BEEF-vdW predicts that Zr2PS2 [R-3m] has a bulk modulus of 36 GPa.
MS0 predicts that the (10-10) facet of Nb2RhAl3 [P63/mmc] (d_slab = 13.5 Å) (remark: doubtful: it includes the strain energy of another functional's geometry) has a surface energy of 1.99 J/m².
mBEEF gives a neutral Au-on-S antisite (3-fold site) in BaScAuS3 [Cmcm] (36-atom cell, from the pure elements) (remark: doubtful: it includes the strain energy of another functional's geometry) a defect formation energy of 3.06 eV.
HSE12 predicts that CaNiN [P42/mmc] has a density of states within about 0.4 eV of the Fermi level of 0.329 states/eV per atom.
PBEsol gives the (100) facet of RbCaF3 [P4/mbm] (d_slab = 12.5 Å) a calculated smallest direct gap of 5.873 eV. In experiments on bulk RbCaF3 (Pm-3m), the band gap is 10.9 eV.
PBEsol gives a neutral Ge interstitial in Ge11Si [P1] (36-atom cell, Ge-rich) (remark: doubtful) a defect formation energy of 3.29 eV.
vdW-DF predicts that CaCu2Zn2 [I4/mmm] has a density of states within about 0.4 eV of the Fermi level of 0.442 states/eV per atom.
HISS gives EuCdSn [P63mc] a calculated band gap of 0.00 eV.